- LuSc3O6 in R3: MACE-MPA-0 (machine-learned potential) elastic stiffness c44 84.83 GPa
- chalcopyrite copper gallium diselenide, +0.75% biaxial strain in the (001) plane: LDA cell volume per atom 21 Å³ per atom; vs measured: unstrained CuGaSe2 (I-42d): volume 21.76 Å³/atom (293 K, diffraction)
- HfSiC2 in P3m1, -1.5% biaxial strain in the (11-20) plane: PBE electron band mass 0.53 mₑ
- Al4PN3 in P-43m: r²SCAN+SOC GH 96.35 GPa, Young's modulus (Voigt–Reuss–Hill average) 241.3 GPa, elastic stiffness c11 243.4 GPa, elastic stiffness c12 121.8 GPa, elastic stiffness c44 131.2 GPa, Poisson's ratio (Hill) 0.252
- InGaSeTe in R3m, +0.5% biaxial strain in the (0001) plane: PET-OMAD-S+D3(BJ) (machine-learned potential) cell volume per atom 28 Å³ per atom
- RuWNiAl in F-43m: PBEsol wavenumber of the lowest-lying optical phonon at the Brillouin zone centre (negative if imaginary) 155.2 cm⁻¹
- Co2Pd in Immm, +3% biaxial strain in the (001) plane: MEAM (force field) total energy per atom referenced to zero strain 27.94 meV atom⁻¹, mean in-plane stress σ∥ (positive = tensile) 11.60 GPa
- Mg6ZnS7 in R-3m, -1.5% biaxial strain in the (0001) plane: PBE total energy per atom referenced to zero strain 4.261 meV atom⁻¹, mean in-plane stress σ∥ (positive = tensile) -2.630 GPa
- rutile TiO2 in P42/mnm: LDA (remark: without LO-TO splitting) highest-frequency Γ mode without LO–TO splitting 816 cm⁻¹; vs measured: highest zone-centre phonon 826 cm⁻¹ (rutile, B2g, highest Raman-active mode)
- BaSe2 in I4/mmm: PET-OMAD-S+D3(BJ) (machine-learned potential) cell volume per atom 29 Å³ per atom; vs measured: BaSe2 (C2/c): volume 33.10 Å³/atom (diffraction)
- AlBN2 in P-4m2, +2% biaxial strain in the (110) plane, other dimensions held: r²SCAN+D3(BJ) directionally averaged hole effective mass (harmonic mean) 0.689 mₑ, total energy per atom referenced to zero strain 11.51 meV atom⁻¹, mean in-plane stress σ∥ (positive = tensile) 12.04 GPa
- aluminum antimonide (AlSb), 2D form: HSE06@PBE ionization potential 5.3 eV
- ordered SnSe0.25Te0.75 in P4/mmm: PBEsol cell volume per atom 30 Å³ per atom
- Ge2BiSb3S8 in Cm: vdW-DF2 theoretical band gap 0.3 eV
- zirconium monosilicide (ZrSi) in Cmcm: r²SCAN (remark: doubtful: it includes the strain energy of another functional's geometry) formation energy per atom -0.6 eV atom⁻¹; vs measured: ZrSi (FeB type, Pnma): formation enthalpy -37 kcal/mol (298 K)
- Al8C5 in R-3m: SevenNet-l3i5 (machine-learned potential) GH 44.25 GPa, Young's modulus (Voigt–Reuss–Hill average) 118.7 GPa, elastic stiffness c11 286.6 GPa, elastic stiffness c12 124.6 GPa, elastic stiffness c13 58.59 GPa, elastic stiffness c33 152.0 GPa